DFT results

triclinic Sr2NbMoO6 (space group P-1) | HSE06 | maximum local magnetic moment 1.51 μ_B | magnetization 0.00 T | energetic preference for ferromagnetism over the lowest-lying alternative ordering -96 meV per magnetic atom
hexagonal FeNbMoO7 (space group P6_3) | r2SCAN | maximum local magnetic moment 3.65 μ_B | magnetization 0.00 T | energetic preference for ferromagnetism over the lowest-lying alternative ordering -19 meV per magnetic atom
Cr2ReO6 (space group P42/mnm) | r2SCAN+U | maximum local magnetic moment 2.43 μ_B | energetic preference for ferromagnetism over the lowest-lying alternative ordering 7 meV per magnetic atom [expt.: ordered moment = 1.63 μB (for Cr, 2 K, neutron powder diffraction)]
double perovskite Ba2NiMoO6 (space group Fm-3m) | r2SCAN | maximum local magnetic moment 1.66 μ_B | magnetization 0.00 T | energetic preference for ferromagnetism over the lowest-lying alternative ordering -27 meV per magnetic atom [expt.: ordered moment = 2.04 μB (for Ni, neutron powder diffraction)]
monoclinic Ca2CrOsO6 (space group P2_1/m) | r2SCAN | maximum local magnetic moment 2.23 μ_B | magnetization 0.00 T | energetic preference for ferromagnetism over the lowest-lying alternative ordering -174 meV per magnetic atom
KBa2GdTe4 (space group I-4m2) | r2SCAN+rVV10 | maximum local magnetic moment 7.03 μ_B | magnetization 0.00 T | energetic preference for ferromagnetism over the lowest-lying alternative ordering -4.4 meV per magnetic atom
rhombohedral Rb3Mo2Cl9 (space group R3m) | r2SCAN+rVV10 | maximum local magnetic moment 1.65 μ_B | magnetization 0.00 T
cubic BaRuO3 | r2SCAN | maximum local magnetic moment 1.23 μ_B | magnetization 0.39 T | absolute value of the spin polarization at E_F 59 % | energetic preference for ferromagnetism over the lowest-lying alternative ordering 25 meV per magnetic atom [expt.: saturation moment per atom = 0.16 μB (3C cubic perovskite)]